First-principles data

Zn₃NiTe₅ (Pbam, no. 55) by r2SCAN+rVV10 => E_f -0.38 eV/atom
Al₄As₂Se₃ (I4₁/amd, no. 141) by r2SCAN+rVV10 => volume 24.1 A^3/atom
SiI4 (I-42m) by hybrid DFT (HSE06) => computed minimum direct band gap 3.71 eV
Cu₅MoO₄ (P1̄, no. 2) by DFT (r2SCAN) => volume 11.3 A^3/atom
GaSbO₄ (I4₁md, no. 109) by r2SCAN+rVV10 => net magnetization 0.00 μ_B/atom
V₄Si (I4/m, no. 87) by DFT (r2SCAN) => net magnetization 0.00 μ_B/atom
LiYZrON₂ (Imm2, no. 44) by r2SCAN+rVV10 => rigidity modulus 81 GPa, elastic modulus 206 GPa
Ba₃SrO₃ (C2/m, no. 12) by DFT (r2SCAN) (remark: the magnetic order is undecided) => max. atomic moment 0.09 μB, magnetic polarization J 0.01 T, absolute spin polarisation at the Fermi level 28 %
TiVO4(NO3) (P21/m) by r2SCAN+rVV10 => E_f -1.94 eV/atom
SrMgAsF (P4/nmm) by r2SCAN+rVV10 => net magnetization 0.00 μ_B/atom
Ta₂Ir₅Si (P4/mmm, no. 123) by DFT (r2SCAN) => volume 14.7 A^3/atom
BaSnSb₂S₆ (C2/c, no. 15) by DFT (r2SCAN) => volume 27.9 A^3/atom
MgGaAt5 (P-1) by r2SCAN+rVV10 => E_f -0.60 eV/atom
Ba₂HfOS₃ (Cmcm, no. 63) by DFT (r2SCAN) => computed band-gap energy 1.66 eV
TiReB₃ (Cmcm, no. 63) by a learned potential, on a structure that the potential relaxed and DFT didn't => MLIP-relaxed volume (no DFT relaxation) 9.07 A^3/atom, ΔEf with both energy and relaxation from an ML potential instead of DFT -0.656 eV/atom, MLP-predicted formation energy with respect to competing phases for a structure relaxed by the MLP only, without DFT 102 meV atom⁻¹
Ba₂Ti₃Sb₄ (Ibam, no. 72), double counting: fixed, bands: r2scan, kelvin: 600 by r2SCAN+DMFT at 600 K with a fixed double counting => smaller of the magnetic-ion shares of the valence and conduction band edge states in DMFT, taken as 0 when no gap exists or a wide band sets it 0.00 %
LiNbFeCoP2 (P-4m2) by DFT (r2SCAN) => computed band-gap energy 0.00 eV
ordered Bi₂Te₀.₅S₂.₅ (P2₁/m, no. 11) by r2SCAN+rVV10 => mass per unit volume 6.80 g cm⁻³, signed distance to the hull of all other phases (positive above) 37 meV atom⁻¹, cohesive energy of the solid 3.20 eV/atom
LaInGa₂O₆ (P2₁2₁2₁, no. 19) by DFT (r2SCAN) => computed band-gap energy 3.32 eV
La₂MgMn₂P₂N₂ (I4/mmm, no. 139) by DFT (r2SCAN) => net magnetization 0.00 μ_B/atom
SrZr₂VN₅ (Pnma, no. 62) by r2SCAN+rVV10 => mass per unit volume 5.90 g cm⁻³, signed distance to the hull of all other phases (positive above) -24 meV atom⁻¹, cohesive energy of the solid 6.39 eV/atom
Ge₂C (C2/m, no. 12) by DFT (r2SCAN) => E_f 0.09 eV/atom
B₂O₃ (Cc, no. 9) by DFT (r2SCAN) => volume 7.3 A^3/atom; vs experiment: B2O3 (P3121): volume 9.05 Å³/atom (diffraction)
Zn₃BN₃ (R3c, no. 161) by DFT (r2SCAN) => volume 11.1 A^3/atom
NaSrNb3Te3O18 (P-3m1) by DFT (PBEsol) => mass per unit volume 5.03 g cm⁻³, signed distance to the hull of all other phases (positive above) 48 meV atom⁻¹
MnGeSi₂N₅ (C2/m, no. 12) by DFT (r2SCAN) => computed minimum direct band gap 1.44 eV
BaSn₂ (P3̄m1, no. 164), start: HSE06 by G0W0@HSE06 with spin-orbit coupling => classification margin from one-shot GW 0.90 eV, E_inv (G0W0, negative for inverted bands) -1.55 eV, lasting inversion energy from one-shot GW -0.90 eV
CaBi(PO₄)Cl₂ (P1̄, no. 2) by hybrid DFT (HSE06) => computed minimum direct band gap 5.64 eV
SrCaWO₅ (P2₁2₁2₁, no. 19) by DFT (r2SCAN) => volume 13.2 A^3/atom
CdOI₂ (Pc, no. 7), NM calculation by r2SCAN+rVV10 => computed band-gap energy 2.58 eV
Co₂Sn₂Ge (P3̄m1, no. 164) by DFT (r2SCAN) => mass per unit volume 7.24 g cm⁻³, signed distance to the hull of all other phases (positive above) 59 meV atom⁻¹, cohesive energy of the solid 3.95 eV/atom, density of states at the Fermi level 0.35 per eV per atom
Ti₂Fe₃Al (R3̄m, no. 166) by DFT (PBEsol) => E_f -0.36 eV/atom